trigonal NaCu2Te2 (P-3m1, no. 164) | r²SCAN | calculated band gap E_g 0.00 eV
Tl2BaPaCl8 (Pmmm) | HSE | calculated band gap E_g 3.11 eV
rhombohedral BaAl2O(BO3)2 (R32, no. 155) | HSE | calculated band gap E_g 6.39 eV [lab value: optical gap = 6.19 eV]
orthorhombic SrPb4S5 (Immm, no. 71) | HSE | calculated band gap E_g 1.45 eV
orthorhombic Ba3Au4 (Immm, no. 71) | r²SCAN | calculated band gap E_g 0.00 eV
orthorhombic Cs2Ce2Se5 (Cmce, no. 64) | HSE | calculated band gap E_g 1.15 eV
tetragonal ordered Hg0.5Zn0.5Cl (I4/mcm, no. 140) | HSE | calculated band gap E_g 0.89 eV
C4H6FKN2O6S (P-1) | HSE | calculated band gap E_g 5.70 eV
monoclinic NaLi2TiF8 (P2/m, no. 10) | r²SCAN | calculated band gap E_g 2.15 eV
orthorhombic CaGa4S7 (Pmn21, no. 31) | HSE | calculated band gap E_g 3.79 eV
rhombohedral K2TlRhBr6 (R-3, no. 148) | HSE | calculated band gap E_g 2.33 eV
monoclinic C17H17ClIN3O (Cc, no. 9) | HSE | calculated band gap E_g 3.61 eV
tetragonal Sr2PtZn4Ge3 (P-4m2, no. 115) | HSE | calculated band gap E_g 0.00 eV
monoclinic Rb3CdFe2F9 (C2, no. 5) | HSE | calculated band gap E_g 3.08 eV
Ca2ScUS6 (P21/c) | HSE | calculated band gap E_g 2.48 eV
SrCu2S2 (I4/mmm) | r²SCAN | calculated band gap E_g 1.36 eV
BaEu2PtO5 (P-4b2) | HSE | calculated band gap E_g 1.62 eV
monoclinic CoPd3Au (Cm, no. 8) | HSE | calculated band gap E_g 0.00 eV
monoclinic CdSeCl (P2/m, no. 10) | HSE | calculated band gap E_g 2.32 eV
tetragonal C8H9BCuF6N4 (P4/nbm, no. 125) | HSE | calculated band gap E_g 3.86 eV
hexagonal potassium nonahydridorhenate (P-62m, no. 189) | GW (G0W0@r²SCAN) | calculated band gap E_g 7.94 eV
triclinic C8H15NO2 (P-1, no. 2) | HSE | calculated band gap E_g 6.75 eV
monoclinic LiMoTcN3 (P21/m, no. 11) | HSE | calculated band gap E_g 0.00 eV
orthorhombic ordered SnAs0.5P0.5 (Amm2, no. 38) | r²SCAN | calculated band gap E_g 0.00 eV